Simulation summary

At the HSE06 level, the (100) surface of BiCaLi (space group Pnma) (slab thickness = 15.4 Å) shows a calculated smallest direct gap of 0.869 eV.
At the LDA level, the (11-20) surface of In2Al3P4Sb (space group R3m) (4.1 Å film) shows a calculated smallest direct gap of 1.937 eV.
According to HSE06, the (010) surface of CsH2I (space group Pmmn) (slab thickness = 11.1 Å) has a calculated smallest direct gap of 4.886 eV.
At the HISS level, the (010) surface of Cs2PbSbH (space group P21/m) (9.3 Å film) shows a calculated smallest direct gap of 0.465 eV.
According to HSE06+D3, a sheet of MgBi2Te4 (space group R-3m) (1 layer) has a calculated smallest direct gap of 1.888 eV and a hole mass (harmonic mean over directions) of 0.415 m_e.
At the HSE06 level, the (11-20) surface of LaBaNO (space group R3m) (slab thickness = 11.3 Å) shows a calculated smallest direct gap of 1.671 eV.
At the HSE06 level, the (010) surface of Y4AlCl5 (space group C2/m) (7.5 Å film) shows a calculated smallest direct gap of 0.395 eV.
According to HSE06+D3, CaOBr (space group C2/m) has a calculated smallest direct gap of 5.082 eV and a hole mass (harmonic mean over directions) of 1.121 m_e.
At the HSE06+D3 level, an isolated sheet of nickel dioxide (NiO2) (space group P63mc) (2-layer-thick film) shows a calculated smallest direct gap of 3.003 eV.
According to HSE06, the (101) surface of scheelite hafnium germanate (slab thickness = 13.2 Å) has a calculated smallest direct gap of 5.217 eV.
According to HSE06, the (10-10) surface of lithium indium diselenide (LiInSe2) (space group R-3m) (slab thickness = 6.7 Å) has a calculated smallest direct gap of 2.143 eV. Measurements on bulk LiInSe2 (Pna21) find a band gap of 2.83 eV (298 K).
At the HSE06 level, the (11-20) surface of TlRbI2 (space group R3m) (slab thickness = 12.3 Å) shows a calculated smallest direct gap of 3.583 eV.
At the HSE06 level, SnPb4S4Se (space group Cm) shows a calculated smallest direct gap of 0.649 eV.
According to r²SCAN, the (11-20) surface of HgCdSSe (space group P3m1) (slab thickness = 8.5 Å) has a calculated smallest direct gap of 1.563 eV.
At the HSE12 level, an isolated sheet of Ge2SeTe (space group Pmc21) (number of layers: 1) shows a calculated smallest direct gap of 1.432 eV.
At the r²SCAN+D4 level, B4CO4 (space group I-4) shows a calculated smallest direct gap of 6.421 eV.
At the r²SCAN level, the (100) surface of In3Al2P4As (space group C2) (9.1 Å film) shows a calculated smallest direct gap of 1.115 eV.
According to HSE06, the (001) surface of potassium dichloroiodate (KICl2) (space group C2/c) (slab thickness = 17.3 Å) has a calculated smallest direct gap of 3.542 eV.
According to rev-vdW-DF2, the (100) surface of Rh2O3 (space group Pbcn) (14.5 Å film) has a calculated smallest direct gap of 0.559 eV. Measurements on bulk Rh2O3 (III, Pbca) find a band gap of 1.2 eV.
At the HSE06 level, the (11-20) surface of BiHgRbBr6 (space group P312) (slab thickness = 11.0 Å) shows a calculated smallest direct gap of 3.939 eV.
At the HSE12 level, the (110) surface of AuSbTe (space group C2/c) (slab thickness = 4.2 Å) shows a calculated smallest direct gap of 1.286 eV.
According to GAM, the (010) surface of Mg2BaS3 (space group Immm) (slab thickness = 5.2 Å) has a calculated smallest direct gap of 3.101 eV.
At the HSE06 level, silver aluminate (AgAlO2) (space group I-42d) shows a calculated smallest direct gap of 2.640 eV.
According to OFR2, Rb2O (space group R-3m) has a calculated smallest direct gap of 0.620 eV.
At the HSEsol level, GeSc2Te4 (space group I-4m2) shows a calculated smallest direct gap of 0.778 eV.
According to GGA-PBEsol, HgCd3Se4 (space group Pmn21) has a calculated smallest direct gap of 0.153 eV.
According to sX-LDA, the (010) surface of SrH2PbO2Br2 (space group Cm) (slab thickness = 6.0 Å) has a calculated smallest direct gap of 3.798 eV.
At the LAK level, the (010) surface of strontium trisulfide (SrS3) (space group Aea2) (slab thickness = 16.1 Å) shows a calculated smallest direct gap of 1.747 eV.
According to HSE06, HgCd4Te5 (space group Cm) has a calculated smallest direct gap of 1.142 eV. Measurements on HgCd4Te5 (alloy, F-43m) find a band gap of 1.05 eV (300 K, optical transmission).
At the HSE06+D3 level, an isolated sheet of arsenic triselenide (As2Se3) (space group P-3m1) (3-layer-thick film) shows a calculated smallest direct gap of 1.106 eV and a hole mass (harmonic mean over directions) of 0.494 m_e. Experimentally, bulk As2Se3 (phase not stated) has a smallest direct gap of 2.0 eV (single crystal, 300 K, optical absorption).
At the HISS level, the (010) surface of Zn2HgSSe2 (space group Imm2) (slab thickness = 8.1 Å) shows a calculated smallest direct gap of 2.249 eV.
At the HSEsol level, the (100) surface of Cs3H2F (space group I4/mmm) (6.5 Å film) shows a calculated smallest direct gap of 2.646 eV.